DFT results

At the PET-MAD-S 1.6 (machine-learned potential) level, ordered HfVSi1.5Ge0.5 (Pm) shows a shear modulus (Hill average) of 89.44 GPa, a Young's modulus (Hill average) of 224.3 GPa, a Poisson's ratio (Hill average) of 0.254, a longitudinal speed of sound in a polycrystal of 5.698 km/s, a transverse speed of sound in a polycrystal of 3.273 km/s and an elastic Debye temperature of 435.9 K.
According to PET-OMAD-S (machine-learned potential), CuPt-ordered Ga0.5Al0.5As has a shear modulus (Hill average) of 30.56 GPa, a Young's modulus (Hill average) of 78.32 GPa, an elastic constant C11 of 106.8 GPa, an elastic constant C12 of 39.19 GPa, an elastic constant C13 of 30.53 GPa and an elastic constant C33 of 123.0 GPa.
At the PBE level, willemite-II silicon nitride (I-43d) (+3% biaxial strain in the (001) plane, other dimensions held) shows a lowest optical phonon at the zone centre (negative if imaginary) of 273.5 cm⁻¹ and a mean electronic relative permittivity of 4.839. Experiment gives unstrained Si3N4 (amorphous) an electronic permittivity of 4.2.
At the r2SCAN level, Sc4AlN5 (I4/mmm) (at 7.5 GPa) (remark: without LO-TO splitting) shows a top optical phonon of 816 cm-1.
At the PBE level, PtPd (R-3m) shows a density of states within about 0.2 eV of the Fermi level of 1.982 states/eV per atom, a mean Fermi velocity of 3.169 10⁵ m/s, a Drude plasma energy (mean over directions) of 7.255 eV, a Drude plasma energy (in the basal plane) of 7.439 eV, a Drude plasma energy (along c) of 6.871 eV and a resistivity times mean free path, ρλ (mean over directions) of 4.334 10⁻¹⁶ Ω m².
According to r2SCAN, Hf4Mo2CN5 (P-3m1) has a volume of 11 Å³/atom.
At the HSE06@PBE level, CaMg2Sb2 (P-3m1) (+0.75% biaxial strain in the (0001) plane) shows a computed band gap of 1.2 eV.
According to PBE, Sr3ZnPtO6 (R-3c) has a density of 6.648 g/cm³, a mean distance to the nearest neighbour of 2.186 Å, a lattice constant a of 9.691 Å, a lattice constant c of 11.41 Å and a mean distance from the Zn site to its 6 nearest neighbours of 2.227 Å. In experiments on Sr3ZnPtO6 (R-3c), a = 9.627, c = 11.229 Å (single crystal, 293 K, single-crystal diffraction).
At the PBE level, FeCoNi (P3m1) shows a net moment of 1.6 μB/atom. Experimentally, Fe0.333Co0.333Ni0.333 (alloy, Fm-3m) has a saturation moment per atom of 1.702 μB (5 K, SQUID magnetometry).
According to PBE, Ge2N2O (Cmc2_1) (-1.2% uniaxial strain along [001]) has a hole mass (harmonic mean over directions) of 1.701 m_e, an energy relative to the unstrained cell of 1.559 meV/atom and a uniaxial stress, positive in tension of -2.683 GPa.
According to LDA, ordered PbZr0.5Ti0.5O3 (P4mm) (remark: without LO-TO splitting) has a top optical phonon of 794 cm-1.
At the MEAM (force field) level, L12 Ni3Mn (Pm-3m) (+1% biaxial strain in the (111) plane, other dimensions held) shows an energy relative to the unstrained cell of 2.798 meV/atom and a mean in-plane stress, positive in tension of 3.862 GPa.